rhombohedral NiPt2Ru5 (R-3m) by MACE-MPA-0 (machine-learned potential) => V/N 14 Å³/atom
orthorhombic FeV2Ti (Immm) by HSE06 hybrid DFT => ΔH_f 0.0 eV per atom
tetragonal Al2Ag2La (I4/mmm) by PET-MAD-S 1.6 (machine-learned potential) (remark: doubtful: it relaxed to a cell whose proportions differ from the given one's by over 8%) => elastic tensor component C44 42.36 GPa, Hill-averaged Poisson ratio 0.341, v_L (polycrystal) 4.182 km s⁻¹, shear sound speed (polycrystalline) 2.054 km s⁻¹, Θ_D (elastic) 248.1 K
tetragonal In5PAs4 (I4/mmm) by GGA-PBEsol => ΔH_f -0.1 eV per atom
tetragonal Al4PbFe5 (P4/mmm) by DFT-LDA => net magnetic moment μ 0.6 μB per atom
triclinic VNbCaO6 (P-1), ordered P-1 structure with 33% unlike-atom pairs by GGA-PBEsol (remark: doubtful: it relaxed to a cell whose proportions differ from the given one's by over 8%) => absorption edge at α = 10 μm⁻¹ 3.217 eV, reflectance (589 nm) 16.30 %, refractive index at 589 nm 2.354, k (589 nm) 0.000, refractive index at 193 nm 2.082, k (193 nm) 1.083
Ag2TlFeS4 (I-4) by r2SCAN meta-GGA => V/N 23 Å³/atom
monoclinic Zn8HgBeSe6Te4 (C2) by r²SCANh => computed energy band gap 1.9 eV
FePd6Sb (P4/mmm), +1.5% biaxial strain in the (001) plane by GGA-PBEsol => a 3.983 Å, c-axis lattice parameter 7.646 Å, calculated density 11.18 g/cm³, mean nearest-neighbor separation 2.730 Å, shortest bond length from Fe to its first coordination sphere 2.702 Å, distance from iron to the furthest atom in its first coordination sphere 2.816 Å
K2SI3Br3 (Fmm2) by r2SCAN meta-GGA => m_e* 0.27 m_e
Y2CoMnCSi2 (Cm), -3% uniaxial strain along [001] by OFR2 => DOS near E_F (about ±0.2 eV) 0.401 states/eV per atom
hexagonal Ni2YMg (P63/mmc) by GGA-PBEsol => ΔH_f -0.3 eV per atom
rhombohedral Zn3Be2S3Te2 (R3m), [0001]–[1-100] shear strain: +5.4% by HSE06 hybrid DFT => computed lowest direct band-gap energy E_dir 1.479 eV, direction-averaged hole mass m_h (harmonic mean) 0.311 m_e, elastic strain energy 5.513 meV atom⁻¹, shear stress component 1.553 GPa
monoclinic SnAlAuSe4 (C2), I-4-ordered by r2SCAN meta-GGA => median optical excitation energy 4.273 eV
monoclinic GaAuK2F6 (C2/m) by GGA-PBEsol => computed lowest direct band-gap energy E_dir 3.357 eV
Mg2CdCl6 (C2/m) by PET-OMat-S+D3(BJ) (machine-learned potential) => incompressibility 23 GPa
orthorhombic SnAg2Cu3 (Amm2) by r2SCAN meta-GGA => ΔH_f 0.1 eV per atom
dhcp cobalt (P63/mmc) by MEAM (force field) => V/N 11 Å³/atom; vs expt.: Co (Fm-3m): volume 11.13 Å³/atom (diffraction)
tetragonal SnNiCu2 (P4/nmm) by r2SCAN meta-GGA => incompressibility 145 GPa
rhombohedral Zn3Mg4O7 (R3m) by BLYP => ΔH_f -2.3 eV per atom
tetragonal AuAgRb2H6 (I4/mmm) by PET-MAD-S 1.6 (machine-learned potential) => frequency of the lowest Γ-point optical mode (negative values denote imaginary frequencies) 61.65 cm⁻¹
Mg2LaTaO6 (R-3), at 2.5 GPa by r2SCAN meta-GGA => a 5.546 Å, c-axis lattice parameter 14.25 Å, calculated density 6.097 g/cm³, mean nearest-neighbor separation 2.037 Å, shortest bond length from La to its first coordination sphere 2.403 Å, distance from lanthanum to the furthest atom in its first coordination sphere 2.403 Å
trigonal Ni3Co4Ag (P3m1) by PET-OMat-S (machine-learned potential) => G_Hill 73.94 GPa, aggregate Young's modulus Y (VRH) 194.6 GPa, elastic tensor component C11 301.0 GPa, elastic tensor component C12 143.0 GPa, elastic tensor component C13 95.26 GPa, elastic tensor component C33 316.9 GPa
trigonal In3BN2P2 (P3m1), ε_biax = -3.6% in the (0001) plane, all other strains zero by r2SCAN meta-GGA => DOS near E_F (about ±0.2 eV) 0.097 states/eV per atom, elastic strain energy 35.09 meV atom⁻¹, average in-plane stress (σ_xx + σ_yy)/2 (tensile > 0) -9.608 GPa
Cu2CdSiS4 (I-42m) by PET-OMAD-S (machine-learned potential) => V/N 19 Å³/atom; vs expt.: Cu2CdSiS4 (Pmn21): volume 19.24 Å³/atom (diffraction)
hexagonal tungsten phosphide (P63/mmc) by r2SCAN meta-GGA => calculated density 12.26 g/cm³, mean nearest-neighbor separation 2.457 Å, a 3.116 Å, c-axis lattice parameter 13.83 Å, avg. NN distance at the P site (6 neighbors) 2.497 Å; vs expt.: WP (MnP-type, Pnma): density 12.3 g/cm³
LiMgPt3Si (R3m) by GGA-PBEsol => ΔH_f -0.8 eV per atom
tetragonal InNb3 (P4/mmm) by GGA-PBEsol => V/N 18 Å³/atom; vs expt.: InNb3 (Pm-3n): volume 18.64 Å³/atom (diffraction)
monoclinic C18H8N4O2 (C2/m), under 1 GPa pressure by HSE06+D3 (remark: doubtful) => direction-averaged hole mass m_h (harmonic mean) 1.729 m_e
orthorhombic Ga2ZnCu (Cmcm), -1% equibiaxial strain in (010) by GGA-PBEsol => V/N 15 Å³/atom
trigonal PdCr2Te6 (P-31m), under 2 GPa pressure by GGA-PBEsol => DOS near E_F (about ±0.2 eV) 0.423 states/eV per atom, spin polarization near the Fermi level 37.40 %, maximum spin magnetic moment on a single atom 2.602 Bohr magnetons, MAE (positive for easy axis) -0.072 meV atom⁻¹, MAE per unit volume (positive for easy-axis anisotropy) -0.491 MJ/m³, orbital magnetic moment μ_L of the most magnetic species 0.016 Bohr magnetons
Lu4FeCd3 (P4/mmm) by GGA-PBEsol => incompressibility 75 GPa